Computed values

Ag1 Al3 (Cmcm, orthorhombic) by BEEF-vdW → density of states within about 0.2 eV of the Fermi level 0.362 states/eV per atom
Cu2 In1 Rh3 (P4/mmm, tetragonal) by LDA → density of states within about 0.2 eV of the Fermi level 1.278 states/eV per atom, spin polarisation near the Fermi level -18.58 %, largest spin moment on one atom 0.554 μB
Ti4 W1 (C2/m, monoclinic) by LDA → density of states within about 0.2 eV of the Fermi level 1.441 states/eV per atom
As1 Ga2 In1 Sb2 (P3m1, trigonal), -1.5% biaxial strain in the (10-10) plane by vdW-DF-cx → density of states within about 0.2 eV of the Fermi level 0.073 states/eV per atom
Al1 Cu1 La1 Zn2 (Imm2, orthorhombic) by HSE06 → density of states within about 0.2 eV of the Fermi level 0.571 states/eV per atom
Ni3 Sn1 (P63/mmc, hexagonal), +0.8% biaxial strain in the (0001) plane by PBEsol → density of states within about 0.2 eV of the Fermi level 0.605 states/eV per atom, energy relative to the unstrained cell 1.660 meV/atom, mean in-plane stress, positive in tension 2.601 GPa
AlPN2 (P-4m2), on the lattice of AlBN2 by vdW-DF-C09 → density of states within about 0.2 eV of the Fermi level 0.326 states/eV per atom, mean Fermi velocity 6.104 10⁵ m/s
AlB3N3As (R3m) by LDA → density of states within about 0.2 eV of the Fermi level 0.106 states/eV per atom
Au1 Ca1 (Cmcm, orthorhombic) by WC → density of states within about 0.2 eV of the Fermi level 0.544 states/eV per atom
Ge1 Si3 Ta2 (Amm2, orthorhombic) by LDA → density of states within about 0.2 eV of the Fermi level 0.286 states/eV per atom
Cu1 Ga1 Zr4 (I422, tetragonal) by HSE06 → density of states within about 0.2 eV of the Fermi level 0.678 states/eV per atom
CsCl-type LiPd (Pm-3m, cubic), +3% biaxial strain in the (111) plane by PBEsol → density of states within about 0.2 eV of the Fermi level 0.352 states/eV per atom, mean Fermi velocity 7.537 10⁵ m/s, energy relative to the unstrained cell 11.04 meV/atom, mean in-plane stress, positive in tension 4.603 GPa
full-Heusler MgPd2Sb by MS2 → density of states within about 0.2 eV of the Fermi level 0.305 states/eV per atom, mean Fermi velocity 8.449 10⁵ m/s
Ta2SiGe3 (Cm), on the lattice of Mo2SiGe3 by HSE06 → density of states within about 0.2 eV of the Fermi level 0.214 states/eV per atom
Ca2 Ni1 (I4/mcm, tetragonal), on the lattice of Ca2Rh by LDA → density of states within about 0.2 eV of the Fermi level 0.668 states/eV per atom
P3 Sc4 Se1 (Pm-3m, cubic), on the lattice of Sc4As3Se by LDA → density of states within about 0.2 eV of the Fermi level 0.219 states/eV per atom
Pd2 Zn3 Zr1 (P4mm, tetragonal) by r2SCAN → density of states within about 0.2 eV of the Fermi level 0.572 states/eV per atom
B2 iron monoaluminide by r2SCAN → density of states within about 0.2 eV of the Fermi level 1.060 states/eV per atom, mean Fermi velocity 3.056 10⁵ m/s, spin polarisation near the Fermi level -82.54 %, largest spin moment on one atom 0.893 μB; vs measured: ordered moment = 0 μB (for Fe)
Ba3Ca (Fm-3m), on the lattice of Ba3Sr by PBEsol → density of states within about 0.2 eV of the Fermi level 1.658 states/eV per atom, Drude plasma energy (mean over directions) 2.351 eV, resistivity times mean free path, ρλ (mean over directions) 25.19 10⁻¹⁶ Ω m²
Pd1 Ru1 Zr4 (P4/mmm, tetragonal) by HSE06 → density of states within about 0.2 eV of the Fermi level 0.638 states/eV per atom
ScAg5 (P-62m) by HSE06 → density of states within about 0.2 eV of the Fermi level 0.440 states/eV per atom
Mo1 S4 Sn1 (Pm, monoclinic) by HISS+SOC → density of states within about 0.2 eV of the Fermi level 0.210 states/eV per atom
LaYCu4 (F-43m), on the lattice of LaYRu4 by vdW-DF-cx → density of states within about 0.2 eV of the Fermi level 1.040 states/eV per atom
As1 Au5 Y1 (P4/mmm, tetragonal), on the lattice of YPt5As by r2SCAN → density of states within about 0.2 eV of the Fermi level 0.382 states/eV per atom
Pb1 Si1 Sn3 (R3m, rhombohedral), on the lattice of Sn3GeSi by r2SCAN → density of states within about 0.2 eV of the Fermi level 0.067 states/eV per atom
Nb1 Se6 Ti2 (R-3, rhombohedral) by r²SCAN+D3(BJ)-ATM → density of states within about 0.2 eV of the Fermi level 0.465 states/eV per atom
Ta2MoCN2 (Pm) by r2SCAN → density of states within about 0.2 eV of the Fermi level 0.164 states/eV per atom, Drude plasma energy (mean over directions) 3.184 eV, resistivity times mean free path, ρλ (mean over directions) 29.32 10⁻¹⁶ Ω m²
NaO3 (sodium ozonide) (P21, monoclinic), +1% uniaxial strain along [001], other dimensions held by r²SCAN+rVV10 → density of states within about 0.2 eV of the Fermi level 1.127 states/eV per atom, energy relative to the unstrained cell 0.229 meV/atom, uniaxial stress, positive in tension 0.436 GPa
Ca2CuO3 (dicalcium cuprate) (Immm, orthorhombic), +1% uniaxial strain along [001] by TPSS → density of states within about 0.2 eV of the Fermi level 0.122 states/eV per atom
Ag1 Li1 Nb2 Pd2 (Amm2, orthorhombic) by LDA (VWN) → density of states within about 0.2 eV of the Fermi level 0.776 states/eV per atom
Bi1 Cu1 Sn1 (P63mc, hexagonal) by WC → density of states within about 0.2 eV of the Fermi level 0.407 states/eV per atom
In2 Pt3 Te2 (R-3m, rhombohedral) by r2SCAN → density of states within about 0.2 eV of the Fermi level 0.373 states/eV per atom